Computed values

TaCrN2 (space group Pmm2)
functional: r2SCAN meta-GGA
average DOS within approximately ±0.2 eV of the Fermi level: 0.456 states/eV per atom
mean Fermi velocity ⟨v_F⟩: 2.604 10⁵ m/s

ZrO₂ (zirconia), 2D form
functional: HSE06 hybrid DFT
electron affinity: 2.56 eV

Pb₂FeNbO₆ (space group No. 123), +1.5% biaxial strain in the (100) plane, other dimensions held
functional: PBE+U
net magnetic moment μ: 0.50 Bohr magnetons per atom

Cd₅Se₄Te (space group No. 119)
functional: PET-OMAD-S (machine-learned potential)
E_f: -0.52 eV atom⁻¹

RuNiAl₄ (space group No. 166)
functional: r2SCAN meta-GGA
average DOS within approximately ±0.2 eV of the Fermi level: 0.525 states/eV per atom

GaAlN₂ (space group No. 156)
functional: DFT-LDA
cell volume per atom: 10.7 Å^3/atom

DyTaO₄ (dysprosium tantalate) (space group No. 13), -1% uniaxial strain along [010]
functional: GGA-PBEsol
remark: not the ground state
a: 5.133 Å
unit-cell parameter b: 5.380 Å
c-axis lattice parameter: 5.314 Å
density ρ: 9.292 g/cc
nearest-neighbor distance averaged over all atoms: 1.982 Å
minimum distance from Ta to its nearest neighbors: 1.878 Å
experiment: DyTaO4 (P2/c): a = 5.14 Å (on the paper's own axes)

cubic perovskite SrCoO3 (space group Pm-3m)
functional: GGA-PBE
average DOS within approximately ±0.2 eV of the Fermi level: 0.683 states/eV per atom
near-E_F spin polarization: -74.33 %
maximum site-projected spin moment: 1.858 μ_B
experiment: ordered moment 2.5 μB (cubic perovskite, single crystal, for Co, high-pressure synthesis)

MgAl₂O₄ (magnesium aluminate) (space group No. 139)
functional: GGA-PBEsol
calculated bandgap energy: 0.00 eV

GaB₃N₂As₂ (space group No. 25), at 6 GPa
functional: GGA-PBEsol
calculated bandgap energy: 0.19 eV

WMoS₂Se₂ (space group No. 187), +3% biaxial strain in the (0001) plane, other dimensions held
functional: GFN1-xTB (tight binding)
remark: doubtful: it relaxed to a cell whose proportions differ from the given one's by over 8%; without LO-TO splitting
highest optical phonon frequency at Γ: 381 1/cm

EuY2Se4 (space group Pnma)
functional: PBE+U
cell volume per atom: 27.9 Å^3/atom

Ge₂SSe, 2D form, +2% biaxial strain in its plane
functional: optB88-vdW
electron affinity: 3.51 eV

Sn4S5Se3 (space group P3m1)
functional: HSE06@PBE
calculated E_g^dir: 1.615 eV
experiment: SnS1.25Se0.75 (alloy, P-3m1): optical gap 1.71 eV (300 K, piezoreflectance)

AlBN₂ (space group No. 115)
functional: GGA-PBE
electron effective mass m*: 0.42 m_e

2H beta-gallium selenide, -0.8% biaxial strain in the (0001) plane
functional: HSEsol
calculated bandgap energy: 1.79 eV
experiment: unstrained GaSe (P63/mmc): band gap 2.0 eV

W₃MoS₈ (space group No. 25), +0.8% biaxial strain in the (010) plane
functional: GFN1-xTB (tight binding)
calculated bandgap energy: 1.25 eV
experiment: Mo0.25W0.75S2 (alloy, P63/mmc): band gap 2.27 eV (1 layer, 300 K, scanning tunnelling spectroscopy)

delta-hafnium nitride
functional: GGA-PBE
bulk modulus: 273 GPa
experiment: bulk modulus 260 GPa

Hf₂ZrTiN₄ (space group No. 10)
functional: GGA-PBEsol
average DOS within approximately ±0.2 eV of the Fermi level: 0.364 states/eV per atom

Mn₂Re₂O₇ (space group No. 227)
functional: GGA-PBEsol
net magnetic moment μ: 0.91 Bohr magnetons per atom

Sc3GaO6 (space group R3), -1.5% biaxial strain in the (11-20) plane
functional: PBEsol0
calculated bandgap energy: 6.83 eV

AlB₂N₂P (space group No. 156)
functional: PBE0
calculated E_g^dir: 3.156 eV

BN (space group F-43m)
functional: GFN1-xTB (tight binding)
orientationally averaged effective hole mass (harmonic average): 0.743 m_e

TmSm₂Co₂Al₉ (space group No. 71)
functional: GGA-PBE
cell volume per atom: 18.2 Å^3/atom